Simulation summary

1. Cu2GaO4Sc (#164), 1/1 SL: LDA+U volume per atom 11.5 Å³ per atom
2. CMoNTa2W (#10), 2/2 SL: PET-MAD-S 1.6 (machine-learned potential) volume per atom 12.9 Å³ per atom
3. Bi2Ca (#63): DFT-r2SCAN volume per atom 31.3 Å³ per atom; vs expt.: volume 30.82 Å³/atom (diffraction)
4. GeRh2Si (#26), 1/1 SL: SevenNet-0 (machine-learned potential) volume per atom 14.7 Å³ per atom
5. TaNbCN (P3m1), 4 + 4 superlattice: DFT-PBEsol volume per atom 10.7 Å³ per atom
6. GeO8Si2Sn (#6), 1/1 SL: DFT-PBEsol volume per atom 9.2 Å³ per atom
7. CdZnSeS (P-4m2), 2 + 2 superlattice: Stillinger-Weber (force field) volume per atom 23.8 Å³ per atom
8. La2MnCoSiGe (Pm), 2 + 2 superlattice: SevenNet-l3i5 (machine-learned potential) volume per atom 20.7 Å³ per atom
9. C2NPTa2Zr2 (#123), 3/3 SL: DFT-PBEsol volume per atom 12.8 Å³ per atom
10. SrGa2 (strontium digallide) (#141): DFT-PBEsol volume per atom 24.8 Å³ per atom
11. cubic BaSnO3 (Pm-3m): DFT-PBEsol volume per atom 14.0 Å³ per atom; vs expt.: volume 13.87 Å³/atom (diffraction)
12. KPSn (#186): LAK volume per atom 30.5 Å³ per atom